First-principles data

tetragonal Sn₃Pd₂Sb in P4̄m2 | r2SCAN | E_f -0.30 eV atom⁻¹
monoclinic Bi₂AuAg₂Cs₃ in C2/m | HSE06 | calculated energy band gap 1.52 eV
V5C4P in P-6m2 | PBE | E_f -0.50 eV atom⁻¹
cubic trimolybdenum phosphide in Pm3̄n | r2SCAN | magnetic moment 0.00 μB/atom
LiMnZnAs2 in I-4 | r2SCAN | cell volume per atom 19.6 A^3/atom
hexagonal InMg in P6̄m2 | r2SCAN | cell volume per atom 23.6 A^3/atom [measured: InMg (P4/mmm): volume 23.03 Å³/atom (diffraction)]
tetragonal RuCo₃Sc₂Si₄ in P4̄m2 | r2SCAN | magnetic moment 0.00 μB/atom
triclinic trivanadium heptaoxide in P1 | r²SCAN+U | cell volume per atom 11.6 A^3/atom
Gd3PSe3 in R3c | PBE | mass per unit volume 7.41 g cm⁻³ | decomposition energy (negative if stable) 22 meV atom⁻¹ | atomization energy per atom 5.00 eV atom⁻¹
hexagonal zinc molybdenum oxide in P6₃mc | PBE | cell volume per atom 26.2 A^3/atom [measured: ZnMoO4 (P-1): volume 14.27 Å³/atom (diffraction)]
cubic Rh₃NbB(100) surface in Pm3̄m, different surface termination | r2SCAN (remark: perhaps lowered by a distortion) | γ_surf 1.28 J/m2
tetragonal LaCa₂F₇ in I4/mmm | HSE06 | cell volume per atom 13.1 A^3/atom
orthorhombic Be₃K₂S₄ in C222 | PBE | E_f -1.11 eV atom⁻¹
NaIO4 in P21/c | r2SCAN | mass per unit volume 4.66 g cm⁻³ | decomposition energy (negative if stable) 120 meV atom⁻¹ | atomization energy per atom 2.96 eV atom⁻¹ [measured: NaIO4 (H0_4, tetragonal, I41/a): density 4.174 g/cm³]
orthorhombic WFeCl₇ in Ama2 | r²SCAN+rVV10 | current spin polarization P (maximized over direction) 0.0 % | maximal altermagnetic spin-splitting energy 0.00 eV | avg. altermagnetic splitting ΔE_avg 0.000 eV | E(lowest non-altermagnetic order) − E(lowest altermagnetic order) 0.0 meV per magnetic atom
monoclinic NaK₂BP₂ in C2/m | r2SCAN | cell volume per atom 27.1 A^3/atom [measured: volume 27.16 Å³/atom (diffraction)]
tetragonal In₂Ag₄Gd in I4/mmm | r2SCAN | cell volume per atom 20.6 A^3/atom
triclinic N₂S₃As₂F₁₂ in P1 | r²SCAN+D4 | calculated energy band gap 2.83 eV
cubic MgCu₂O₄ in Fd3̄m, compare: mixture | PBE | V_atom (PBE) 10.65 A^3/atom | PBE formation energy -0.999 eV atom⁻¹ | max. atomic moment μ_max (PBE) 0.94 μB
BeCN2 in I-42d | DD-r²SCANH | DD-r²SCANH direct–fundamental gap difference E_g,dir − E_g 0.05 eV
MgH(BH4) in P212121 | DD-RSH-CAM | calculated energy band gap 9.57 eV
monoclinic ScCu₂ErTe₄ in P2/m | r²SCAN+rVV10 | E_f -0.95 eV atom⁻¹
hexagonal TiSc₂C₃ in P6₃/mmc, spin polarization neglected | r2SCAN | cell volume per atom 12.0 A^3/atom
hexagonal SrLiP in P6₃/mmc | G0W0 with the Wannier-Mott model (from r²SCAN) | G0W0-BSE energy of the first direct exciton 2.55 eV
Ruddlesden–Popper SnCs₂I₂Cl₂ | HSEsol | calculated smallest direct gap 1.91 eV | calculated band gap with SOC 1.73 eV | mass per unit volume 4.06 g cm⁻³ | decomposition energy (negative if stable) -6 meV atom⁻¹ [measured: optical gap 2.62 eV (powder, diffuse reflectance), optical gap 2.62 eV]
orthorhombic Mn₆K₅Sb₆ in Cmm2 | PBE | magnetic moment 0.00 μB/atom
monoclinic IrOsMo in P2/m | r2SCAN | magnetic moment 0.00 μB/atom
monoclinic HgCu₂SCl₂ in C2/m | r²SCAN+rVV10 | cell volume per atom 20.9 A^3/atom
CdTiO3 in Pna21 | HSE06 | calculated smallest direct gap 3.98 eV [measured: CdTiO3 (Pnma): band gap 2.8 eV (powder, diffuse reflectance)]
ScFe4As2 in P42/mnm | r2SCAN | maximum local magnetic moment 2.76 μB | magnetization 1.20 T | absolute value of the spin polarization at E_F 63 % | magnetic energy difference ΔE = E_other − E_FM (lowest-energy other order) 61 meV per magnetic atom
SmGa in Cmcm | r2SCAN (remark: 4f moments left out) | maximum local magnetic moment 0.10 μB | magnetization 0.07 T | absolute value of the spin polarization at E_F 37 % | magnetic energy difference ΔE = E_other − E_FM (lowest-energy other order) 8 meV per magnetic atom
tetragonal iron monosilicide in I4̄m2 | r2SCAN | mass per unit volume 5.28 g cm⁻³ | decomposition energy (negative if stable) 474 meV atom⁻¹ | atomization energy per atom 4.47 eV atom⁻¹ | electronic DOS g(E_F) 0.52 per eV per atom [measured: FeSi (P213): density 6.1 g/cm³]